First-principles data

At the DFT-PBEsol level, Ca8Te3SeF8 (space group C2/m) shows a formation energy of -3.02 eV per atom. At the r2SCAN+D3(BJ) level, C6H10S2 (space group P2_1/c) (-1.5% biaxial strain in the (001) plane) shows an atomic volume of 10.3 Å3/atom. According to DFT-r2SCAN, PtFe6Ni7 (space group P4/mmm) (at 4.5 GPa) has a DOS within ~0.4 eV of E_F of 0.719 states/eV per atom, a spin polarization P close to the Fermi level of -56.51 % and a largest on-site spin moment of 2.945 μ_B. At the PET-OMAD-S (machine-learned potential) level, BeCdGe2P4 (space group I-4) shows a lowest optical-branch frequency at the BZ center (negative for an imaginary mode) of 88.53 cm^-1. According to mBEEF, SnTe2 (space group P6_3mc) (remark: doubtful) has a DOS within ~0.2 eV of E_F of 0.347 states/eV per atom. According to DFT-r2SCAN, Mn3Al5 (space group Cmmm) (+0.75% biaxial strain in the (001) plane) has a magnetic moment of 0.00 μB per atom. According to DFT-r2SCAN, MgCdZn2O4 (space group R3m) (+3% biaxial strain in the (11-20) plane) has a lattice constant a of 3.343 Å, a cell length c of 33.97 Å, a volumetric mass density of 5.174 g cm⁻³, a mean nearest-neighbor separation of 2.013 Å, a minimum first-shell distance around O of 1.968 Å and a first-shell O bond distance (max.) of 2.248 Å. According to DFT-HSE06, Sr2ZrIrO6 (space group C2/m) (at 2 GPa) has an atomic volume of 12.8 Å3/atom. According to DFT (LDA), Pt5Ni (space group Cmmm) has a DOS within ~0.2 eV of E_F of 1.746 states/eV per atom, a spin polarization P close to the Fermi level of -25.90 % and a largest on-site spin moment of 0.626 μ_B. At the DFT (LDA) level, Cr3Ge (space group Fm-3m) (-1% biaxial strain in the (111) plane) shows a magnetic moment of 0.00 μB per atom. According to DFT (LDA), NbAu (space group P4/mmm) has a DOS within ~0.2 eV of E_F of 0.861 states/eV per atom and a mean magnitude of the group velocity on the Fermi surface of 5.435 10⁵ m/s. At the DFT-PBEsol level, γ-CsPbI3 (+1.5% biaxial strain in the (001) plane) shows a calculated band gap E_g of 2.35 eV. According to DFT-r2SCAN, GaAl2Sb3 (space group P6_3mc) has a formation energy of -0.23 eV per atom. At the DFT-HSE06 level, Ru2PtNiAl4 (space group P4mm) shows a formation energy of -0.94 eV per atom. According to r2SCAN+rVV10, C4Cl3CoO4Sn (space group R3) (remark: doubtful) has a directionally averaged hole effective mass (harmonic mean) of 8.713 m_e. At the DFT-r2SCAN level, cubic KNbO3 (-1% uniaxial strain along [001]) shows a median optical transition energy E_med of 5.563 eV, an E(ε) − E(0) of 1.761 meV/atom and an axial stress under uniaxial loading (tensile positive) of -4.176 GPa. At the MACE-MPA-0 (machine-learned potential) level, Re4Fe2PdNi3 (space group P4mm) shows an atomic volume of 13.1 Å3/atom. At the evGW0@r2SCAN level, AgTlMnTe2 (space group F222) shows a calculated band gap E_g of 1.49 eV. At the rev-vdW-DF2 level, AgH4WNSe4 (space group I-4) shows a lowest photon energy hν with α ≥ 10 μm⁻¹ of 1.481 eV, a reflectance at 589 nm of 27.27 %, a real part of the complex refractive index at 589 nm of 2.702, an imaginary refractive index (589 nm) of 1.075, a real part of the complex refractive index at 193 nm of 1.886 and an imaginary refractive index (193 nm) of 1.316. According to PET-MAD-S 1.6 (machine-learned potential), Pt2Cd2SeTe3 (space group I4/mmm) has a lowest optical-branch frequency at the BZ center (negative for an imaginary mode) of -62.34 cm^-1. According to DFT-PBEsol, Ca4Ni4Ga (space group C2/m) (remark: without LO-TO splitting) has a top zone-centre optical mode of 246 cm^-1. Experimentally, unstrained NaAlSi (P4/nmm) has a = 4.119, c = 7.362 Å (polycrystal). At the DFT-PBEsol level, NaAlSi (space group P4/nmm) (+2% biaxial strain in the (001) plane) shows a lattice constant a of 4.186 Å, a cell length c of 7.208 Å, a volumetric mass density of 2.053 g cm⁻³, a mean nearest-neighbor separation of 2.748 Å, a minimum first-shell distance around Na of 3.091 Å and a first-shell Na bond distance (max.) of 3.561 Å. At the DFT-PBEsol level, Hf10Al6N (space group P-31m) shows a formation energy of -0.53 eV per atom. According to DFT (LDA), TaTi2Se4Te2 (space group P3m1) (-2% biaxial strain in the (0001) plane) (remark: doubtful: the average over energy may be far from the value at the Fermi level itself, and can even change the other way) has a DOS within ~0.2 eV of E_F of 0.849 states/eV per atom. At the DFT (LDA) level, P4S9 (space group P2_1/c) (-1% uniaxial strain along [100]) shows a calculated minimum direct band gap of 2.373 eV. According to PET-OMat-S (machine-learned potential), Co2AgPd (space group P21/m) has an atomic volume of 13.9 Å3/atom. According to GFN1-xTB (tight binding), Al6NP4As (space group P3m1) has a bulk modulus K of 72 GPa. According to PET-OMat-S (machine-learned potential), LaAu5 (space group P6/mmm) has a G_H of 20.24 GPa, a Young's modulus (Voigt–Reuss–Hill average) of 57.06 GPa, a C11 of 144.7 GPa, a C12 of 96.00 GPa, a C13 of 80.73 GPa and a C33 of 145.9 GPa. Measurements on BaAg2SnSe4 (orthorhombic, I222) find a band gap of 1.42 eV. According to DFT-r2SCAN, BaAg2SnSe4 (space group P-42c) (remark: doubtful: the cell's symmetry or starting geometry may have kept it from a lower structure) has a calculated band gap E_g of 0.00 eV. According to DFT-HSE06, PbSiCSn (space group Pmm2) (remark: doubtful: it includes the strain energy of another functional's geometry) has a formation energy of 0.71 eV per atom. At the DFT-r2SCAN level, Hf4Ru5Li (space group P4/mmm) (on the lattice of Hf4Ru5Zn) shows a G_H of 74.03 GPa, a Young's modulus (Voigt–Reuss–Hill average) of 193.1 GPa, a C11 of 339.1 GPa, a C12 of 100.6 GPa, a C13 of 84.41 GPa and a C33 of 271.8 GPa. At the DFT-PBEsol level, HfTaNb4B8 (space group C2/m) (+2.25% biaxial strain in the (001) plane) shows an atomic volume of 10.8 Å3/atom.